## Se4 Sn1 Zr1 [P3̄m1]
rVV10 results
calculated band gap: 0.17 eV

## Ga7AlP8 [P-4m2], +2.4% biaxial strain in the (001) plane
PBEsol+D3 results
calculated band gap: 1.09 eV

## ZrFe2C [Fm-3m], on the lattice of TiFe2C
PBEsol results
calculated band gap: 0.00 eV

## Br4 Mg1 Sr1 [P4/mmm]
GW (G0W0@PBE) results
calculated band gap: 3.77 eV

## MgCdSn2O6 [R3], -1% biaxial strain in the (0001) plane
HSE06@PBE results
calculated band gap: 3.44 eV

## Heusler VMn₂Al
r2SCAN results
remark: doubtful
calculated band gap: 0.00 eV

## C1 O6 Sn2 [C222]
r2SCAN+D3(BJ) results
calculated band gap: 2.26 eV

## Hg1 Mg5 Se2 Te4 [P3m1]
HSE06 results
calculated band gap: 1.40 eV

## zirconium disulfide [P2₁/c], -0.8% (010) biaxial strain
PBE0@PBE results
calculated band gap: 2.12 eV
observed: unstrained ZrS2 (P-3m1): band gap = 1.82 eV

## cesium sodium lanthanum chloride [P4/mmm], pressurized to 2 GPa
HSE06@PBE results
calculated band gap: 5.29 eV

## As3 Re1 Ta1 [Cm]
PBEsol results
calculated band gap: 0.00 eV

## Au3 Cu2 Pd2 Si3 [P2/m], ε_[010] = +1.6%, uniaxial
PBEsol results
calculated band gap: 0.00 eV

## Sb2 Sr1 Zn2 [P3̄m1], pressurized to 8 GPa
RPBE+SOC results
calculated band gap: 0.00 eV
observed: Sb2 Sr1 Zn2 (P-3m1) at ambient pressure: band gap = 0.27 eV (polycrystal, thermal gap from the Seebeck maximum)

## Mo1 N6 Ta5 [P6̄m2], +2.4% (0001) biaxial strain, out-of-plane dimension fixed
PBE results
calculated band gap: 0.00 eV

## zinc-blende cadmium telluride [F4̄3m], +1% (110) biaxial strain, out-of-plane dimension fixed
B3LYP results
calculated band gap: 1.78 eV
observed: unstrained CdTe (F-43m): band gap = 1.5 eV (bulk)

## In2Ga2AlP5 [R3m], -3.6% biaxial strain in the (0001) plane
HSEsol results
calculated band gap: 1.36 eV

## Pt2 Ti1 Zn1 [Fm3̄m], in the unit cell of LiTiPt₂
PBEsol results
calculated band gap: 0.00 eV

## CaF2 [P42/mnm]
HSEsol results
calculated band gap: 8.95 eV
observed: CaF2 (fluorite, Fm-3m): band gap = 12.0 eV

## α-Ga2O3 [R-3c], at 3 GPa
PBE results
calculated band gap: 2.59 eV
observed: Ga2O3 (α, corundum, R-3c) at ambient pressure: band gap = 5.1 eV

## Al3 In1 P4 [Pm]
PBEsol+D3(BJ) results
calculated band gap: 1.45 eV

## Cr1 N3 Ti2 [C2/m], shear strain of +1.5% between the [010] and [001] directions
PBEsol results
calculated band gap: 0.00 eV

## Ge2 Sb1 Sc1 Te5 [P3m1], +1% (0001) biaxial strain
HSE06 results
calculated band gap: 0.63 eV

## Hf1 O6 Si1 Zr1 [P2], pressurized to 1.5 GPa
HSE06@PBE results
calculated band gap: 6.32 eV

## Mg1 O2 Zn1 [P4̄m2], -2.4% (110) biaxial strain
HSE06@PBE results
calculated band gap: 3.59 eV
observed: Mg0.5Zn0.5O (alloy): band gap = 4.5 eV (film, metastable solid solution)